Computed values

formula & symmetry & method & remark & result & experiment \\
\hline
Rb2KInF6 & P21/c, No. 14 & HSE06 & - & calculated least direct gap 7.83 eV & - \\
FeNbI6 & C2 & r2SCAN+U+rVV10 & - & calculated least direct gap 0.46 eV & - \\
rhombohedral zinc indium sulfide & - & HSE06 & - & calculated least direct gap 1.04 eV & band gap = 2.86 eV (300 K, direct, allowed, optical) \\
SbSiTe3 & R-3 & HSE06 & - & calculated least direct gap 0.93 eV & band gap = 0.6 eV (powder, optical absorption edge) \\
ErI3 & R-3 & HSE06 & 4f levels left out & calculated least direct gap 4.01 eV & - \\
NaTlSeS2 & Cmc21, No. 36 & HSE06 & - & calculated least direct gap 1.23 eV & - \\
Cs3GeF5 & Pm, No. 6 & r2SCAN & - & calculated least direct gap 4.54 eV & - \\
MgMn4Se5 & I-4 & HSE06 & - & calculated least direct gap 3.28 eV; density 4.09 g/cm³ & - \\
monoclinic NaSbS2 & C2/c & HSE06 & - & calculated least direct gap 1.30 eV & NaSbS2 (alloy, Fm-3m): smallest direct gap = 2.0 eV (film, optical absorption) \\
AgTaO3 & R-3c & r2SCANh & - & calculated least direct gap 3.26 eV; calculated band gap with spin-orbit coupling 3.12 eV; density 9.29 g/cm³; energy above competing phases -6 meV/atom & AgTaO3 (perovskite type): density = 9.244 g/cm³ (X-ray cell volume) \\
Cr2CClF & P3m1, No. 156 & r2SCAN+rVV10 & - & calculated least direct gap 1.62 eV & - \\
B4O5F2 & Cmc21, No. 36 & r2SCAN & - & calculated least direct gap 9.68 eV & - \\